First-principles data

DD-r²SCANH gives SnS2 (Ibam) a calculated smallest direct gap of 3.748 eV. As measured, SnS2 (CdI2 type, P-3m1) has a smallest direct gap of 2.88 eV (single crystal, forbidden direct transitions, optical absorption).
HSE06 gives AlSiP (R3m) a calculated smallest direct gap of 2.645 eV.
PBEsol predicts that KNaLi2S2 (P4mm) has a calculated smallest direct gap of 2.746 eV.
DSH+SOC gives Ba4Y3LuO10 (Cm) (-3% biaxial strain parallel to (010)) a calculated smallest direct gap of 5.382 eV.
HISS+SOC predicts that chalcopyrite ZnSnP2 (I-42d) (+3% uniaxial strain along [110]) has a calculated smallest direct gap of 1.886 eV. In the lab, ZnSnP2 (chalcopyrite, I-42d) shows a band gap of 1.45 eV (300 K, direct, undoped).
DSH predicts that AgAlSe2 (P4_2/m) has a calculated smallest direct gap of 4.570 eV. Experiment gives AgAlSe2 (chalcopyrite, I-42d) a band gap of 2.55 eV.
r²SCAN+D3(BJ) gives NbTe2Br2 (P-1) (+1.5% biaxial strain parallel to (001)) a calculated smallest direct gap of 0.635 eV.
HSE06+D3(BJ) gives In2Ga2S3Se (R3m) (+1% biaxial strain parallel to (0001)) a calculated smallest direct gap of 1.495 eV, an energy relative to the unstrained cell of 1.702 meV/atom and a mean in-plane stress, positive in tension of 1.122 GPa.
r2SCAN gives InAl3Sb4 (I-42m) (+2% biaxial strain parallel to (100)) a calculated smallest direct gap of 1.211 eV.
TASK predicts that Cs2SnCl2I2 (I4/mmm) (-0.8% biaxial strain parallel to (100)) has a calculated smallest direct gap of 2.447 eV. In experiments on unstrained Cs2SnCl2I2 (I4/mmm), the optical gap is 2.62 eV.
PBEsol gives half-Heusler NbRuSb a calculated smallest direct gap of 1.402 eV.
r2SCAN gives Cs3RbI4 (Cmmm) (constrained to the Cs3RbBr4 lattice) a calculated smallest direct gap of 4.578 eV.
PBEsol0 gives AlB2N3 (Cm) (+1% biaxial strain parallel to (001)) a calculated smallest direct gap of 5.244 eV.
r2SCAN gives Li2YRhO4 (P2/m) (on the lattice of Li2ScRhO4) a calculated smallest direct gap of 1.753 eV.
LDA (VWN) gives NiAs-type MgTe (P63/mmc) (+1.5% biaxial strain in the (0001) plane, other dimensions held) a calculated smallest direct gap of 1.409 eV. When unstrained MgTe (F-43m) is measured, the band gap is 3.5 eV (quoted in the Experimental column of Table 1).
EV93 predicts that Y2O2Se (P-3m1) (+3.6% biaxial strain parallel to (0001)) has a calculated smallest direct gap of 3.316 eV.
r²SCAN+rVV10 predicts that alpha-PtO2 (P-3m1) has a calculated smallest direct gap of 2.219 eV.
HSE06 gives Ca2MgTe3 (P-3m1) a calculated smallest direct gap of 3.181 eV.
r²SCAN+D3(BJ) gives CuCNSe (P6_3mc) (constrained to the CuCNS lattice) a calculated smallest direct gap of 2.189 eV.
SCAN0 predicts that NaBaAs (F-43m) (constrained to the NaBaSb lattice) has a calculated smallest direct gap of 2.351 eV.
optB88-vdW predicts that Na4SrP2 (R-3m) has a calculated smallest direct gap of 0.917 eV.
LDA+SOC gives Sc2BAlN4 (P3m1) a calculated smallest direct gap of 2.811 eV.
HSE06 predicts that Ga2AlN3 (Imm2) has a calculated smallest direct gap of 3.773 eV. As measured, Ga2AlN3 (alloy, P63mc) has a band gap of 4.09 eV (film, photoluminescence peak).
rev-vdW-DF2 gives La2CuAsS5 (Ima2) (constrained to the La2CuSbS5 lattice) a calculated smallest direct gap of 1.559 eV.